| compound | symmetry | functional | remark | theoretical band gap [eV] | measured |
|---|---|---|---|---|---|
| V₃BiO₉ | C222₁, No. 20 | hybrid DFT (HSE06) | - | 4.00 | - |
| V₇In₈MnO₃₂ | Fmm2, No. 42 | hybrid DFT (HSE06) | - | 3.31 | - |
| ZnCd₁₅Mg₈S₂₄ | P1, No. 1 | r²SCANh | - | 3.05 | - |
| WIn₆O₁₂ | R3̄, No. 148 | hybrid DFT (HSE06) | - | 3.71 | - |
| Sr₂PoO | P4/nmm, No. 129 | hybrid DFT (HSE06) | - | 2.63 | - |
| Ba12Sr4ZrTi15O48 | R3m | r²SCANh | - | 3.62 | - |
| Zr₄Sc₂MgO₁₂ | P1̄, No. 2 | DFT (r2SCAN) | - | 4.43 | - |
| ZnLiBO₃ | Cc, No. 9 | DFT (r2SCAN) | - | 4.26 | - |
| ordered Hf₀.₇₅Zr₀.₂₅O₂ | P1̄, No. 2 | G0W0 with spin-orbit coupling | - | 5.97 | - |
| Y2Co17 | R-3m | DFT (r2SCAN) | - | 0.00 | band gap = 0 eV (Th2Zn17 type, metallic, no gap) |
| Pb₃CaTe₄ | R3̄m, No. 166 | HSE06 with spin-orbit coupling | - | 0.50 | - |
| ordered Hf₃Sn₀.₁₂₅Ge₀.₈₇₅O₈ | P4̄2m, No. 111 | DFT (r2SCAN) | - | 5.02 | - |
| In₂GeSe₄ | C2/m, No. 12 | r²SCANh | - | 0.70 | - |
| rutile GeO₂ | - | hybrid DFT (HSE06) | - | 3.65 | optical gap = 5.35 eV (rutile, direct-allowed transition) |
| Cd₃Li₂O₄ | C2/m, No. 12 | hybrid DFT (HSE06) | - | 1.59 | - |
| ordered Cd₀.₈Zn₀.₂Te | R3m, No. 160 | hybrid DFT (HSE06) | - | 1.53 | Cd0.8Zn0.2Te (alloy, F-43m): band gap = 1.57 eV (300 K, optical transmission cut-on) |
| Bi₂Pb₃Te₂Se₄ | R3̄m, No. 166 | hybrid DFT (HSE06) | without spin-orbit coupling | 0.74 | - |
| Al2SiTe | I-42d | DD-r²SCANH with spin-orbit coupling | - | 1.58 | - |
| struvite-type RbMgAsO₄·6H₂O | - | HSE06+D3 | - | 6.34 | - |
| Ca2Bi2Se5 | P-3m1 | hybrid DFT (HSE06) | - | 1.44 | - |
| Ga₁₁LuSi₃₆C₃₆N₁₂ | Cm, No. 8 | hybrid DFT (HSE06) | - | 3.54 | - |
| Al₃₁CoO₄₈ | R3, No. 146 | DFT (r2SCAN) | - | 2.82 | - |
| AlCaBaO₃Cl | P4/nmm, No. 129 | hybrid DFT (HSE06) | - | 4.61 | - |
| Cu₉Mg₂Pr | P6₃/mmc, No. 194 | DFT (r2SCAN) | 4f levels left out | 0.00 | - |